First-principles data

According to r2SCAN+rVV10, ScCoGeH2 (P-6m2, no. 187) has an atomic volume of 10 Å³ per atom.
At the GGA-PBE level, gamma-TiFeH2 (Cmmm, no. 65) shows an atomic volume of 8 Å³ per atom. Experiment gives TiFeH2 (P2/m) a volume of 7.78 Å³/atom (diffraction).
At the r2SCAN+U level, ZnFeSn2O6 (P1, no. 1) shows an atomic volume of 12 Å³ per atom.
According to r²SCAN, Li10Mn2O7 (I-4m2, no. 119) has an atomic volume of 9 Å³ per atom.
At the r2SCAN+D3 level, bromine (Br) (I4_1/amd, no. 141) shows an atomic volume of 29 Å³ per atom. Experimentally, Br (Cmce) has a volume of 33.99 Å³/atom (250 K, diffraction).
At the GGA-PBE level, Ba2GeSe4 (P2_1/m, no. 11) shows an atomic volume of 32 Å³ per atom. When it is measured, the volume is 30.72 Å³/atom (diffraction).
According to r²SCAN, RbAg(NO3)2 (C2, no. 5) has an atomic volume of 16 Å³ per atom. Experiment gives RbAg(NO3)2 (P21/c) a volume of 14.74 Å³/atom (diffraction).
At the r²SCAN level, scandium vanadate (ScVO4) (Cmcm, no. 63) shows an atomic volume of 13 Å³ per atom. In the lab, ScVO4 (I41/amd) shows a volume of 11.79 Å³/atom (296 K, diffraction).